DFT results

When the (11-20) w-InN surface (7.1 Å thick film) is calculated with hybrid DFT (HSE06), the VBM depth below vacuum is 5.91 eV.

When Y<sub>La</sub> in A-La<sub>2</sub>O<sub>3</sub> (substitution level 1/12) is calculated with DFT (PBE), the substitutional energy is -0.05 eV.

When the (100) AlO<sub>4</sub>Ta surface in C2/m (11.6 Å thick film) is calculated with DFT (PBEsol), the E<sub>vac</sub> − E<sub>CBM</sub> is 3.76 eV.

We ran DFT (PBEsol) on the (110) ordered PbS<sub>0.5</sub>Se<sub>0.5</sub> surface in P4/mmm (6.0 Å thick film) and found that its VBM depth below vacuum is 4.39 eV.

When Vac<sub>Zn</sub> (q = 0) in zinc blende SeZn (32-atom host supercell) is calculated with DFT (PBE), the average nearest-neighbor outward relaxation at the defect site is -0.101 Å and the maximum host-atom displacement Δr<sub>max</sub> is 0.101 Å.

We ran DFT (r2SCAN) on WZ AlAs and found that its computed band gap is 2.12 eV. In the lab, AlAs (F-43m) shows a band gap of 2.16 eV.

We ran DFT (PBE) on a neutral As-on-Si antisite in TaSiAs in P4/nmm (24-atom cell) and found that its density of electronic states g(E) within roughly 0.4 eV on either side of the Fermi level is 0.254 states/eV per atom.

We ran DFT (PBEsol) on the (11-20) ordered In<sub>0.5</sub>Ga<sub>0.5</sub>Sb surface in P3m1 (4.5 Å thick film) and found that its VBM depth below vacuum is 5.07 eV.

We ran revTPSS on ordered Sn<sub>0.375</sub>Si<sub>0.625</sub> in Pm (remark: doubtful: it includes the strain energy of another functional's geometry) and found that its formation energy per atom is 0.16 eV per atom.

When BiCa<sub>6</sub>N<sub>2</sub>Sb in Fm-3m is calculated with LDA (VWN) (remark: doubtful: it includes the strain energy of another functional's geometry), the mixing energy relative to Ca<sub>3</sub>NBi and Ca<sub>3</sub>NSb in the Pm-3m structure is 0.715 meV/atom.

When ordered Na<sub>0.5</sub>Li<sub>0.5</sub>Ta<sub>0.75</sub>Nb<sub>0.25</sub>O<sub>3</sub> in R3 is calculated with MACE-MPA-0 (machine-learned potential), the Debye temperature from elastic wave velocities is 461.6 K.

We ran DFT (r2SCAN) on ordered PdSbTe<sub>0.5</sub>Se<sub>0.5</sub> in P2<sub>1</sub> and found that its formation energy per atom is -0.40 eV per atom.

We ran MACE-MPA-0 (machine-learned potential) on the (010) ordered W<sub>0.75</sub>Mo<sub>0.25</sub>Si<sub>2</sub> surface in Cmmm (3.9 Å thick film) and found that its surface formation energy is 2.19 J/m².

We ran vdW-DF-C09 on a 2D sheet of ordered Sb<sub>2</sub>S<sub>1.5</sub>Te<sub>1.5</sub> in Cm (2L) (remark: doubtful) and found that its E<sub>vac</sub> − E<sub>CBM</sub> is 4.14 eV.

We ran DFT (PBE) on Vac<sub>O</sub> (q = 0) (6-fold site) in ordered SrZr<sub>0.5</sub>Ti<sub>0.5</sub>O<sub>3</sub> in I4/m (30-atom host supercell) (remark: doubtful: the moment doesn't fit the electron count, so bands are partly filled on this k-mesh) and found that its total magnetization of the cell is 1.009 μB and its maximum local spin moment is 0.130 μB.

We ran vdW-DF-cx on CN<sub>2</sub>Nb<sub>2</sub>Ta in Immm and found that its density of electronic states g(E) within roughly 0.2 eV on either side of the Fermi level is 0.419 states/eV per atom.